First-principles data

Sr3Hf2TiO9 (No. 164)
functional: DFT (PBEsol)
electron band mass: 0.64 m0

W2Mo2Se5Te3 (No. 156), -3% uniaxial strain along [11-20]
functional: rev-vdW-DF2
average transverse strain: 0.561 %

MnHgSe2 (No. 8), +2% uniaxial strain along [001]
functional: DFT (PBE)
remark: doubtful: the gap is so narrow that the bands may be crossed or inverted
theoretical E_gap: 0.07 eV

VCr2AlO6 (R3), -2% biaxial strain in the (0001) plane
functional: HSEsol
remark: not the ground state
largest atomic spin magnetic moment: 2.469 Bohr magnetons

PbGeSi4N8 (No. 216)
functional: DFT (PBEsol)
mass per unit volume: 6.242 g/cc
mean nearest-neighbor separation: 1.904 Å
unit cell dimension a: 8.126 Å
average Pb-site bond length (4 nearest neighbors): 2.042 Å

ordered AgCl0.5I0.5 (No. 38)
functional: DFT-LDA
remark: without LO-TO splitting
highest optical phonon frequency at Γ: 158 1/cm

Mo2S3Se, sheet
functional: GFN1-xTB (tight binding)
mean 2D Young's modulus: 77.85 N/m

yttrium monosilicide (No. 225)
functional: LDA (VWN)
theoretical E_gap: 0.00 eV
observed: YSi (Cmcm): band gap = 0 eV (metallic, no gap)

indium monoiodide (No. 221)
functional: PET-OMat-S (machine-learned potential)
cell volume per atom: 38.0 Å^3/atom
observed: InI (Cmcm): volume = 37.20 Å³/atom (diffraction)

HfZrTi2O8 (No. 44), +1.6% biaxial strain in the (001) plane
functional: mBJ
theoretical E_gap: 3.27 eV

HfNb2N3 (No. 123)
functional: r2SCAN meta-GGA
unit cell dimension a: 3.139 Å
cell parameter along the c axis: 13.40 Å
mass per unit volume: 10.22 g/cc
mean nearest-neighbor separation: 2.197 Å
shortest bond length from Hf to its first coordination sphere: 2.205 Å
maximum first-shell Hf–neighbour separation r_max: 2.242 Å

RhCo6Ni5 (No. 156), +1.6% uniaxial strain along [0001]
functional: DFT (PBE)
unit cell dimension a: 2.522 Å
cell parameter along the c axis: 24.77 Å
mass per unit volume: 9.125 g/cc
mean nearest-neighbor separation: 2.490 Å
shortest bond length from Rh to its first coordination sphere: 2.522 Å
maximum first-shell Rh–neighbour separation r_max: 2.655 Å

fcc molybdenum
functional: WC
near-Fermi-level density of states (DOS, window half-width ≈ 0.2 eV): 1.270 states/eV per atom
avg. Fermi velocity vF: 5.402 10⁵ m/s

zinc silicon nitride (No. 156)
functional: DFT (PBE)
θD from elastic constants: 664.1 K

KCo2Mg9 (No. 191)
functional: DFT (PBEsol)
near-Fermi-level density of states (DOS, window half-width ≈ 0.4 eV): 0.714 states/eV per atom
DOS spin polarization near EF: -2.95 %
largest atomic spin magnetic moment: 0.126 Bohr magnetons

AlB5N6 (No. 146), at 6 GPa
functional: DFT (PBEsol)
cell volume per atom: 6.5 Å^3/atom

BaPd2PAs (No. 99), +3% shear strain between [001] and [100]
functional: BLYP
near-Fermi-level density of states (DOS, window half-width ≈ 0.2 eV): 0.306 states/eV per atom
ΔE vs. the undeformed cell: 1.179 meV/atom
σ_shear: 0.477 GPa

zinc-blende ZnS (F-43m)
functional: r2SCAN meta-GGA
remark: without LO-TO splitting
highest optical phonon frequency at Γ: 272 1/cm
observed: highest zone-centre phonon = 276.9 cm⁻¹ (inelastic neutron scattering at room temperature)

MgF2 (Pa-3), at 5 GPa
functional: DFT (PBE)
remark: doubtful
hole effective mass (harmonic mean over directions): 2.947 m0

YSc2InN4 (No. 25), -1% biaxial strain in the (001) plane
functional: DFT (PBEsol)
electron band mass: 0.25 m0

Rb3Mn2FeF9 (No. 194)
functional: PBE+U
largest atomic spin magnetic moment: 4.660 Bohr magnetons

MnNiTi2O6 (R3)
functional: DFT (PBEsol)
remark: not the ground state
largest atomic spin magnetic moment: 4.198 Bohr magnetons

ScGe2TaO6 (No. 225)
functional: DFT (PBE)
remark: without LO-TO splitting
highest optical phonon frequency at Γ: 882 1/cm

CdIn (No. 187)
functional: DFT (PBE)
mass per unit volume: 7.341 g/cc
mean nearest-neighbor separation: 3.267 Å
unit cell dimension a: 3.267 Å
cell parameter along the c axis: 5.562 Å
shortest In–X distance (X any atom): 3.267 Å

ordered Hf0.25Zr0.75S2 (No. 166)
functional: r2SCAN meta-GGA
mass per unit volume: 5.022 g/cc
mean nearest-neighbor separation: 2.558 Å
unit cell dimension a: 4.703 Å
cell parameter along the c axis: 36.69 Å
average S-site bond length (4 nearest neighbors): 2.710 Å

Ga2AlAs3 (I-4m2)
functional: SevenNet-l3i5+D3(BJ) (machine-learned potential)
cell volume per atom: 23.0 Å^3/atom

inverse perovskite Ti3InN, at 1.5 GPa
functional: MS2
theoretical E_gap: 0.00 eV

WTiV2O8 (No. 6)
functional: RPBE
remark: doubtful: it includes the strain energy of another functional's geometry
formation energy per atom: -2.22 eV atom⁻¹

dibismuth tetroxide (No. 136), at 4 GPa
functional: DFT (PBEsol)
cell volume per atom: 15.0 Å^3/atom
observed: BiO2 (P21/m) at ambient pressure: volume = 23.80 Å³/atom (298 K, diffraction)

VPt2Se6 (No. 164)
functional: PBE+D3(BJ)
cell volume per atom: 20.0 Å^3/atom

WSnS2Se2 (P3m1)
functional: r2SCAN+rVV10
remark: doubtful: it includes the strain energy of another functional's geometry
formation energy per atom: -0.39 eV atom⁻¹

CrPtS4 (No. 10), -0.75% uniaxial strain along [001]
functional: rev-vdW-DF2
cell volume per atom: 17.4 Å^3/atom